Computed values

HHgI (#1), 2D sheet, 1-layer by LDA → computed minimum direct energy gap 2.328 eV
lithium metaplumbate (#15) by HSE06 → computed minimum direct energy gap 2.588 eV
La₃O₆Sc (#38), (010) surface, 9.3 Å thin film by HSE12s+SOC → computed minimum direct energy gap 3.892 eV
silicon ditelluride (#14) by HSE06+D3 → computed minimum direct energy gap 2.038 eV
ordered In₀.₆Al₀.₄Sb (#160), (11-20) surface, 9.0 Å thin film by PBEsol → computed minimum direct energy gap 1.087 eV
TaOsSb, (110) film, about 13 Å thick (on the ordered crystal's own axes) by HSE06 → computed minimum direct energy gap 0.572 eV
BiInSe₃ (#62) by HISS → computed minimum direct energy gap 2.354 eV
wolframite-type zinc molybdenum oxide, (001) surface, 4.9 Å thin film by r2SCAN → computed minimum direct energy gap 3.679 eV; vs expt.: ZnMoO4 (P2/c): optical gap 3.17 eV (at an unstated temperature, by optical absorption, on a powder of microcrystals)